Computed values

Q: What does r2SCAN meta-GGA give for La3Y3Al2 in P-6m2 (remark: the magnetic order is undecided)?
A: The maximum on-site magnetic moment is 0.15 μ_B, the μ0M is 0.00 T, the magnitude of the spin polarisation of the Fermi-level density of states is 0.0 % and the lowest energy among non-FM spin configurations, referenced to FM is -3 meV per magnetic atom.

Task: estimate the r2SCAN+rVV10, from the optical spectrum result for BaZnGeF in P4/nmm.
Answer: ωp,intra 3.70 eV

Q: What does r2SCAN+rVV10 give for KHg(CN)2I in Cmcm (remark: without LO-TO splitting)?
A: The highest Γ-point phonon frequency is 2240 cm⁻¹.

Task: estimate the isotropic Eliashberg theory in r2SCAN result for Ti5ON4 in Immm.
Answer: isotropic Eliashberg Tc 23.7 K

Q: What does r2SCAN meta-GGA give for ZnBe(CN2)2 in Cm?
A: The volume per atom is 11.1 Å3/atom.

Task: estimate the PBEsol, at 300 K with vibrations result for Zr2RuSi2 in P4/mbm.
Answer: finite-temperature volume V at 300 K (DFT-PBEsol, vibrations included) 16.46 Å3/atom

Q: What does GGA-PBEsol give for ZrSi2-type hafnium digermanide?
A: The λep⟨(ħω)²⟩ is 124 meV² and the Allen–Dynes logarithmic average frequency is 16.1 meV.

Task: estimate the r2SCAN+rVV10 result for InCrS3 in R3c.
Answer: magnetic moment per atom 0.00 μ_B/atom

Q: What does r2SCAN+U give for Li2FeTeO6 in P-1?
A: The calculated band-gap energy is 0.46 eV.

Q: What does HSE06 hybrid DFT give for CsAu3S2 in P-3m1?
A: The calculated smallest valence-to-conduction band separation at the same k-point is 2.70 eV.

Q: What does r2SCAN meta-GGA give for Na3RhSi in P4/nmm?
A: The solar absorption efficiency of a flat surface is 38 %, the localised surface plasmon Q factor (−ε1/ε2) for 633 nm light is 0.88, the optical reflectance for 633 nm light is 61 %, the luminous transmittance in daylight (10 nm film) is 55 %, the reflectance difference between polarizations at 633 nm is 2 points and the ⟨ε2^inter⟩ (λ = 800–2500 nm) is 21.6.

Q: What does PBEsol, from the optical spectrum give for MgPt2In in Fm-3m (wavelength: 633, thickness: 10)?
A: The ωp,intra is 7.63 eV.

Q: What does a fit to the RPA's screening (on r2SCAN's bands) give for TlInCl2 in Amm2?
A: The range-separation parameter of the model dielectric function is 1.18 Å⁻¹.

Task: estimate the derived from G0W0@r2SCAN result for Al2WO6 in P312.
Answer: calculated Eg (G0W0) 4.43 eV

Q: What does r2SCAN+rVV10 give for Ga2TaN2 in P63/mmc (remark: the magnetic order is undecided)?
A: The maximum on-site magnetic moment is 0.19 μ_B, the μ0M is 0.09 T, the magnitude of the spin polarisation of the Fermi-level density of states is 18 % and the lowest energy among non-FM spin configurations, referenced to FM is 1 meV per magnetic atom.

Task: estimate the r2SCAN+rVV10 result for Rb2GeI2Br2 in Fmm2.
Answer: D_calc 4.05 g cm⁻³, energy above the convex hull of competing phases 4 meV/atom and E_coh per atom 2.93 eV/atom

Task: estimate the r2SCAN meta-GGA result for Ag2HgI4 (silver mercury iodide) in P21.
Answer: calculated smallest valence-to-conduction band separation at the same k-point 1.24 eV
Measurements on Ag2HgI4 (I-4) find a band gap of 2.45 eV (nanostructure, diffuse reflectance).

Q: What does r2SCAN meta-GGA give for NaNO2 in Imm2?
A: The static relative permittivity is 4.5.
Experiment gives NaNO2 (Imm2) a static permittivity of 8.

Task: estimate the r2SCAN+rVV10 result for Li4CuCl5 in Cmmm (remark: or more).
Answer: maximum eigenvalue of the hole effective-mass tensor 50 m_0

Task: estimate the r2SCAN meta-GGA result for In2Ga4O9 in C2/c.
Answer: D_calc 6.79 g cm⁻³ and E_coh per atom 4.73 eV/atom

Task: estimate the r2SCAN meta-GGA result for LaRu2Si2 in P4/nmm.
Answer: D_calc 7.49 g cm⁻³, E_coh per atom 5.95 eV/atom and electronic DOS g(EF) 0.567 per eV per atom

Q: What does r2SCAN+rVV10 give for CuI3 in Cm?
A: The D_calc is 5.48 g cm⁻³ and the E_coh per atom is 2.18 eV/atom.

Task: estimate the r2SCAN meta-GGA result for MgB2N2 in R-3m.
Answer: volume per atom 7.2 Å3/atom

Task: estimate the r2SCAN meta-GGA result for LaB2C4 in Cmcm.
Answer: ΔEf -0.32 eV/atom